Calculated properties

Ge1 P4 Rb4 S12 (space group C2/c), on the r2SCAN+rVV10 structure / G0W0@r2SCAN, plus r2SCAN's shift by spin-orbit coupling / calculated least direct gap 4.03 eV
Mn3 O8 Ta2 (space group I4$_1$/a) / r²SCAN / calculated least direct gap 2.28 eV
Mn$_5$Si$_3$O$_{12}$ garnet / B3LYP (remark: in the listed cell's axes, as a mean over any domains of the calculated C2/c structure) / elastic constant C11 218 GPa / elastic constant C12 96.7 GPa / elastic constant C13 96.7 GPa / elastic constant C33 218 GPa / elastic constant C44 53.6 GPa / elastic constant C66 53.6 GPa
zinc blende InP (space group F-43m) / BEEF-vdW / volume 26.7 Å³ per atom; vs expt.: volume 25.27 Å³/atom (diffraction)
lacunar spinel GaV$_4$S$_8$ (space group F-43m) / PBE / bulk modulus 74 GPa; vs expt.: bulk modulus 116.3 GPa (single crystal, 295 K, single-crystal synchrotron X-ray diffraction in a diamond anvil cell)
Co3S4 (space group Fd-3m) / LAK / formation energy -0.53 eV per atom; vs expt.: formation enthalpy -359 kJ/mol (cubic, 298 K)
wulfenite (PbMoO$_4$) (space group I4$_1$/a) / rev-vdW-DF2 / lattice constant a 5.464 Å / lattice constant c 12.127 Å; vs expt.: a = 5.43, c = 12.11 Å (wulfenite)
AlB2-type CrB$_2$ / revTPSS / bulk modulus 268 GPa; vs expt.: bulk modulus 228 GPa
Cs1 Sb1 Se2 (space group P2$_1$/c) / rVV10 / calculated band gap 1.04 eV
double perovskite Ba$_2$NiWO$_6$ / RPBE / formation energy -2.12 eV per atom
Al1 O3 Sm1 (space group Pnma) / r2SCANh / static dielectric constant 18.7; vs expt.: static permittivity 20 (perovskite, ceramic, at microwave frequency)
A15 Nb$_3$Ir / optB88-vdW / lattice constant a 5.163 Å; vs expt.: a = 5.139 Å (A15)
rock salt YbS / rVV10 / calculated band gap 0.00 eV; vs expt.: band gap 1.3 eV
cubic BaSnO3 (space group Pm-3m) / revPBE / lattice constant a 4.204 Å; vs expt.: a = 4.117 Å (cubic)
brown phase BaNd$_2$CuO$_5$ / B3LYP (remark: 4f levels left out) / calculated least direct gap 4.27 eV
rock salt TiN / PBE (remark: the same as without the splitting, since it is a metal in PBE) / highest phonon at Γ with LO-TO splitting 506 cm⁻¹